Simulation summary

We ran PET-OMAD-S (machine-learned potential) on the point defect As_N (next to 2 Mg and 4 Zr) in MgZr3N4 in No. 139 (1-in-20 replacement) and found that its energy of substitution is 4.46 eV.

We ran r2SCAN+D3(BJ) on the (010) surface of Hf2NbVN4 in No. 8 (6.2 Å thick layer) and found that its WF is 3.46 eV.

When Ca3Ag6Sn4Si2 in No. 12 is calculated with DFT (PBEsol), the heat of formation is -0.32 eV/atom.

When the point defect B_Ga (site 4 of 6) in Ga6N3P2As in No. 6 (1-in-12 replacement) is calculated with DFT-LDA, the electronic DOS in a window of about ±0.4 eV centered on the Fermi energy is 0.042 states/eV per atom.

We ran r2SCAN+D3(BJ) on the (10-11) surface of Au2SnSb2 in No. 166 (10.6 Å thick layer) and found that its WF is 4.66 eV.

When a 2D slab of ordered Hf0.25Zr0.75Se2 in No. 166 (3-layer slab) is calculated with HSE06+D3, the E_vac − E_CBM is 5.13 eV.

When CsLiTeCl6 in No. 149 is calculated with HSE06 hybrid DFT (remark: doubtful: it includes the strain energy of another functional's geometry), the heat of formation is -1.25 eV/atom.

When Rb3K2AgSb2 in R-3m is calculated with sX-LDA, the calculated band gap is 0.87 eV.

We ran DFT-LDA on Ge6SSe3Te2 in No. 1 and found that its calculated widest DOS gap near the Fermi level EF is 0.503 eV and its calculated highest occupied to lowest unoccupied eigenvalue gap is 0.503 eV.

When a 2D slab of UO2Cl is calculated with HSE06 hybrid DFT, the calculated band gap is 2.44 eV.

When LuTaO4 in I41/a is calculated with revTPSS (remark: doubtful: it includes the strain energy of another functional's geometry), the heat of formation is -3.22 eV/atom.

Experimentally, bulk GeP (C2/m) has a band gap of 0.9 eV. We ran HSE06+D3(BJ) on a 2D slab of GeP in No. 166 (1 layer thick) and found that its calculated band gap is 2.06 eV.

We ran HSE06 hybrid DFT on the point defect V_Te^0 (next to 3 Au, 2 Ba and 1 La) in BaLaAuTe3 in No. 11 (supercell size: 24 atoms, reference: pure elements) (remark: doubtful: it includes the strain energy of another functional's geometry) and found that its energy of formation is 1.88 eV.

We ran r2SCAN meta-GGA on the (110) surface of MgYPt2 in No. 225 (7.0 Å thick layer) (remark: doubtful) and found that its WF is 3.68 eV.

We ran r2SCAN meta-GGA on the point defect N_i^0 in Nb2MoRu in No. 225 (cell size N_atoms = 32) and found that its max. displacement of host atoms is 0.357 Å.

We ran MS-B86bl on the (010) surface of RbO2F2 in No. 12 (8.8 Å thick layer) and found that its E_vac − E_CBM is 4.93 eV.

We ran HSE06 hybrid DFT on the point defect V_F^0 in Cs2HgF6 in No. 225 (supercell size: 36 atoms, reference: pure elements) (remark: doubtful: it includes the strain energy of another functional's geometry) and found that its energy of formation is -0.31 eV.

When the (11-20) surface of Hf2NiCu3Al2 in P3m1 (6.2 Å film) is calculated with vdW-DF, the WF is 4.27 eV.

We ran DFT (PBEsol) on a neutral Nb vacancy (site 6 of 8) in Nb4AsP3 in Pm (32-atom cell, from the pure elements) and found that its energy of formation is 4.48 eV.

When a sheet of SrHI is calculated with HSE06 hybrid DFT, the E_vac − E_VBM is 7.17 eV.

We ran HSE06 hybrid DFT on the point defect V_In^0 in La3Pt2NiIn3 in No. 157 (supercell size: 27 atoms, reference: pure elements) (remark: doubtful: it includes the strain energy of another functional's geometry) and found that its energy of formation is 1.93 eV.

When CsKMg2SbAs in Imm2 is calculated with BEEF-vdW, the transverse wave speed cT in a polycrystalline solid is 1.831 km/s and the Debye temperature derived from elastic moduli is 186.8 K.

When the (10-10) surface of Mo2GaC MAX phase in No. 194 (5.3 Å thick layer) is calculated with r2SCAN meta-GGA, the WF is 4.54 eV.

When the (10-10) surface of VSn in No. 191 (12.5 Å thick layer) is calculated with DFT (PBEsol), the electronic DOS in a window of about ±0.2 eV centered on the Fermi energy is 0.814 states/eV per atom.